Calculations on CoIrGe (#129) with WC yield a net magnetic moment of 0.4 μB per atom.

Calculations on GaNi2SrSi (#129) with SevenNet-0 (machine-learned potential) yield a formation energy of -0.5 eV per atom.

Calculations on ZnMg3Se2S2 (#35) (superlattice period 1 + 1) with PBEsol+D3 yield an onset of strong absorption (10 per μm) of 3.621 eV, a reflectance at 589 nm of 18.30 %, a refractive index at 589 nm of 2.495, an extinction coefficient at 589 nm of 0.000, a refractive index at 193 nm of 2.256 and an extinction coefficient at 193 nm of 1.670.

Calculations on SnVO4 (#113) (superlattice period 2 + 2) with PBEsol yield a net magnetic moment of 0.2 μB per atom.

Calculations on CsSbS2 (#160) with PBEsol yield a volume of 28 Å³ per atom. Experiment gives CsSbS2 (P21/c) a volume of 32.64 Å³/atom (diffraction).

With MGGAC, we obtain for ZnAuCa (#62) a theoretical band gap of 0.0 eV.

Calculations on FeMnNb (#74) with r2SCAN yield a volume of 13 Å³ per atom.

With LDA+U, we obtain for Nd2CdHg (P4/mmm) (1 + 1 superlattice) (remark: doubtful: the run may have ended in a false, metastable or unconverged electronic or spin state) a density of states within about 0.4 eV of the Fermi level of 0.795 states/eV per atom, a spin polarisation near the Fermi level of 17.15 % and a largest spin moment on one atom of 3.857 μB.

Calculations on Hf2Ti2In (Pmmm) (1 + 1 superlattice) with BLYP yield a density of states within about 0.4 eV of the Fermi level of 1.291 states/eV per atom.

With r²SCAN-L, we obtain for Al2Co3Fe (#123) (remark: doubtful: it includes the strain energy of another functional's geometry) a formation energy of -0.4 eV per atom.

With r2SCAN, we obtain for YSF (#12) a mean electron effective mass of 0.82 electron masses.

Calculations on PbAg2Se3 (#36) with EV93 yield a density of states within about 0.4 eV of the Fermi level of 0.443 states/eV per atom.

Calculations on Cu2Co (#63) with SCAN+rVV10 yield a density of states within about 0.4 eV of the Fermi level of 0.462 states/eV per atom, a spin polarisation near the Fermi level of -34.24 % and a largest spin moment on one atom of 1.838 μB.

With optB88-vdW, we obtain for AlInNAs (#156) a theoretical band gap of 0.0 eV.

With r2SCAN, we obtain for Co4NbTa (#51) (superlattice period 2 + 2) a formation energy of 0.0 eV per atom.

Calculations on AgGa3AsPSe2 (Pmm2) (1 + 1 superlattice) with r2SCAN yield a hole mass (harmonic mean over directions) of 0.232 m_e.

With PBEsol, we obtain for Sn2Au5Cu5 (#3) (superlattice period 1 + 1) a density of states within about 0.4 eV of the Fermi level of 0.291 states/eV per atom.

Calculations on Pb2Si5Ge5 (Pm) (1 + 1 superlattice) with r2SCAN yield a mean distance from Ge to its 4 nearest neighbours of 2.497 Å and a mean distance from Si to its 4 nearest neighbours of 2.457 Å.

With r2SCAN, we obtain for CoAlGe (Pnma) a density of 6.187 g/cm³, a mean distance to the nearest neighbour of 2.369 Å, a lattice constant a of 7.739 Å, a lattice constant b of 3.937 Å, a lattice constant c of 5.587 Å and a mean distance from Al to its 10 nearest neighbours of 2.638 Å.

Calculations on NbVTe4 (P-3m1) (3 + 3 superlattice) with rev-vdW-DF2 yield a theoretical band gap of 0.0 eV.

Calculations on Ta2Cr3Co (R-3m) with HSE06 (remark: doubtful) yield a net magnetic moment of 0.7 μB per atom.

With PBEsol, we obtain for TiZrSi (#28) (superlattice period 2 + 2) a volume of 17 Å³ per atom.

With SCAN, we obtain for CrCuTe2 (#166) a net magnetic moment of 0.7 μB per atom.

With PBEsol, we obtain for MgPbSeTe (#186) a mean electron effective mass of 0.32 electron masses.

With PBEsol, we obtain for WMoN2 (#187) (superlattice period 2 + 2) a density of states within about 0.4 eV of the Fermi level of 0.528 states/eV per atom.

With MVS, we obtain for NdHg (Pm-3m) a theoretical band gap of 0.0 eV.

With rSCAN, we obtain for CoMnN2 (#115) (superlattice period 1 + 1) a density of states within about 0.4 eV of the Fermi level of 0.721 states/eV per atom.

Calculations on Mg4Ca2Se3S3 (#13) (superlattice period 2 + 2) with LDA (remark: doubtful) yield a mean electron effective mass of 0.44 electron masses.

With RPA@r²SCAN, we obtain for TiFe2Si (#225) a formation energy of -0.6 eV per atom.

Calculations on SrBaCs2Sb2 (#49) (superlattice period 1 + 1) with mBEEF (remark: doubtful: it includes the strain energy of another functional's geometry) yield a formation energy of -0.9 eV per atom.

With MACE-MPA-0 (machine-learned potential), we obtain for CaSrGe2O6 (#51) (superlattice period 2 + 2) a volume of 11 Å³ per atom.

With PBEsol, we obtain for PtGeTe (#198) a volume of 20 Å³ per atom.